DFT results

- NbAuGa intermetallic in P6₃/mmc: MS1 volume 16.4 Å^3/atom
- GeBi₂Se₂Te₂ in R3̄m: PET-MAD-S 1.6 (machine-learned potential) volume 28.6 Å^3/atom
- Na₂K₂ZnBi₂ intermetallic in R3̄m: HSE06 hybrid DFT volume 40.9 Å^3/atom
- CuAl2-type dichromium boride, under an applied pressure of 3 GPa: r2SCAN-L volume 9.1 Å^3/atom; vs expt.: Cr2B (I4/mcm) at ambient pressure: volume 9.67 Å³/atom (diffraction)
- gallium aluminum phosphide (GaAlP₂) in P3m1, -1% (0001) biaxial strain: GGA-PBEsol volume 20.0 Å^3/atom
- SnV₂S₂Se₄ in C2/m: r2SCAN+D3(BJ) volume 20.6 Å^3/atom
- AgGaTe2 in I-42d: GGA-PBEsol volume 29.8 Å^3/atom; vs expt.: volume 29.51 Å³/atom (diffraction)
- Ge2O3 in Pnma: rev-vdW-DF2 volume 12.4 Å^3/atom
- YGeTaO6 in P-31m: r2SCAN meta-GGA volume 12.3 Å^3/atom
- Cs₂UO₄ (cesium uranate) in I4/mmm: GGA-PBEsol volume 20.2 Å^3/atom
- ZnTe (zinc telluride) in P6₄22, -1% (101̄0) biaxial strain: MACE-MPA-0 (machine-learned potential) volume 26.3 Å^3/atom; vs expt.: unstrained ZnTe (F-43m): volume 28.08 Å³/atom (diffraction)
- K₅Br₄I in C2/m: r2SCAN meta-GGA volume 37.7 Å^3/atom